- hexagonal CW (P-6m2), Sc_W defect, substituted fraction x = 1/18: r²SCAN average DOS within approximately ±0.4 eV of the Fermi level 0.288 states/eV per atom
- Co5Mn4Pd (P4/mmm): GGA-PBEsol average DOS within approximately ±0.4 eV of the Fermi level 1.083 states/eV per atom, spin polarization around the Fermi energy 34.78 %, largest single-site spin moment (m_max) 2.698 μB
- Al2NTi6 (Fm-3m), Hf_Ti defect, substituted fraction x = 1/24: HSE (remark: doubtful: the cells may differ in a second way, such as a distortion that only some of them made, so their differences needn't come from the stated change) average DOS within approximately ±0.4 eV of the Fermi level 0.638 states/eV per atom
- Ge2LaMgRu2 (P4mm), Ge_Ru^{0} defect, 24-atom supercell: HSE average DOS within approximately ±0.4 eV of the Fermi level 0.346 states/eV per atom
- CaCu5-type Co5Y: r²SCAN average DOS within approximately ±0.4 eV of the Fermi level 1.042 states/eV per atom, spin polarization around the Fermi energy -73.18 %, largest single-site spin moment (m_max) 1.880 μB; vs measured: ordered moment = 1.77 μB (for Co, polarized neutron diffraction)
- Al2Cu3Hf2Ni (P3m1), Sc_Hf defect (14-fold site), substituted fraction x = 1/8: GGA-PBEsol average DOS within approximately ±0.4 eV of the Fermi level 0.452 states/eV per atom
- Ge3Mo2 (C2/m), V_Ge^{0} defect (site 3 of 3), 30-atom supercell: HSE average DOS within approximately ±0.4 eV of the Fermi level 0.365 states/eV per atom
- Bi3In13 (Amm2): HISS average DOS within approximately ±0.4 eV of the Fermi level 0.416 states/eV per atom